Calculated properties

Within r2SCAN, Al3InSb4 (Cm) is found to have a volume per atom of 30.9 Å³/atom.
PdTa2C (R-3m) was studied in r2SCAN, where its DOS within ~0.4 eV of EF equals 0.528 states/eV per atom.
The (100) surface plane of Al5NbTi2 (I4/mmm) (5.9 Å thin film) was studied in HISS, where its theoretical energy band gap equals 0.00 eV.
Within HISS, neutral V_Si (5-fold site) in Au8Ca3Si3 (P-1) (28-atom supercell) is found to have a DOS within ~0.4 eV of EF of 0.269 states/eV per atom.
Ge_Mg in anti-bixbyite Mg3N2 (sublattice concentration 1/24) was studied in r2SCAN, where its theoretical largest energy gap near the Fermi level equals 0.955 eV and its theoretical ε(lowest unoccupied) − ε(highest occupied) equals 0.746 eV. Experiment gives undoped Mg3N2 (Ia-3) a band gap of 2.8 eV.
Within r2SCAN, neutral V_Ba (site 1 of 2) in Ba3SiO (Imma) (30-atom simulation cell, with respect to the elemental phases) is found to have a formation enthalpy of 2.05 eV.
Within r2SCAN, the (111) surface of NbRh3 (Pm-3m) (11.1 Å film) is found to have a DOS within ~0.2 eV of EF of 0.846 states/eV per atom.
A film with its surfaces parallel to the (001) planes of NiCo (t_film ≈ 8 Å, surface ∥ parent {10-11}_hex) was studied in OFR2, where its theoretical energy band gap equals 0.00 eV.
Hg_In in InZnPd2 (P4/mmm) (sublattice concentration 1/8) was studied in BEEF-vdW (remark: doubtful: it includes the strain energy of another functional's geometry), where its ΔE_sub equals 0.73 eV.
The (001) surface of CoAsTe (P213) (8.9 Å film) was studied in HSE06, where its surface energy σ equals 0.89 J/m².
LiSr2RuO6 (Fm-3m) was studied in LAK, where its DOS within ~0.4 eV of EF equals 0.497 states/eV per atom.
WSnZnO6 (P-31c) was studied in r2SCAN, where its ΔHf equals -1.96 eV atom⁻¹.
The (100) surface plane of InZn2La2 (P4/mbm) (7.2 Å thin film) was studied in PBEsol, where its surface energy σ equals 1.04 J/m².
Within PBEsol, a neutral Cu vacancy in BaCuBi (P63/mmc) (24-atom cell) is found to have a theoretical ε(lowest unoccupied) − ε(highest occupied) of 0.000 eV.
C_N (site 2 of 8) in AlGa3B4N8 (Pm) (6.25% C doping) was studied in PBEsol+D3(BJ) (remark: doubtful), where its total magnetization of the cell equals 0.500 Bohr magnetons and its largest local magnetic moment (spin contribution) equals 0.185 Bohr magnetons.
Within HSE06, AgAu5Ba8 (I-4) is found to have a DOS within ~0.4 eV of EF of 0.645 states/eV per atom.
The (010) surface plane of Zn2MgS3 (Imm2) (11.6 Å thin film) was studied in LDA, where its E_vac − E_CBM equals 4.23 eV.
Within r2SCAN, the (100) surface plane of Ir8Nb (I4/mmm) (8.2 Å thin film) is found to have a work function of 4.78 eV.
As substituting for Si in SrAgSi (P63/mmc) (1 in 8) was studied in MS-PBEl, where its DOS within ~0.4 eV of EF equals 0.618 states/eV per atom.
A 2D sheet of PtVS2Se2 (C2/m) (1L) was studied in HSE06+D3(BJ), where its largest local magnetic moment (spin contribution) equals 1.329 Bohr magnetons.
Within r2SCAN, Zr4AsN3 (Pm-3m) is found to have a DOS within ~0.4 eV of EF of 0.395 states/eV per atom and a frequency of the highest optical mode at Γ in the computed cell of 432.0 1/cm.
Hg substituting for In (site 1 of 3) in In5Al2As7 (I-4m2) (1 in 10) was studied in RS-DDH (remark: doubtful), where its total magnetization of the cell equals 0.000 Bohr magnetons and its largest local magnetic moment (spin contribution) equals 0.000 Bohr magnetons.
Within PBEsol, the (11-20) surface plane of PtNi (P3m1) (6.7 Å thin film) is found to have a magnetic moment per atom of 0.55 μ_B/atom.
Within PBEsol, Pt5Ag6 (Cm) is found to have a DOS within ~0.4 eV of EF of 0.556 states/eV per atom.
Au4Co16Ti3Sc (P-43m) was studied in PBEsol, where its magnetic moment per atom equals 0.80 μ_B/atom.
The (100) surface of YbVO4 (I41/amd) (10.5 Å film) was studied in PBEsol (remark: 4f levels left out), where its E_vac − E_CBM equals 4.75 eV.
Within BEEF-vdW, the (010) surface of Na2HgF4 (C2/m) (6.8 Å film) is found to have an E_vac − E_CBM of 4.40 eV.
Neutral Zn_Se (site 1 of 2) in ZnCd5S4Se2 (P3m1) (36-atom supercell) was studied in DD-RSH-CAM, where its theoretical largest energy gap near the Fermi level equals 1.380 eV and its theoretical ε(lowest unoccupied) − ε(highest occupied) equals 1.380 eV.
The (100) surface plane of RuWV4 (Cmmm) (4.2 Å thin film) was studied in r2SCAN+SOC, where its DOS within ~0.2 eV of EF equals 1.358 states/eV per atom.
Within optB88-vdW, Ag substituting for Ru in RuIr6Ga (P4/mmm) (1 in 4) is found to have a DOS within ~0.4 eV of EF of 0.817 states/eV per atom.
A 2D sheet of SnKFI2 (P2_1/m) (1L) was studied in r2SCAN+D3(BJ), where its theoretical minimum direct band gap equals 3.200 eV.
Within r2SCAN+rVV10, the (010) surface plane of NiGeP3 (Cc) (15.8 Å thin film) is found to have a work function of 4.60 eV.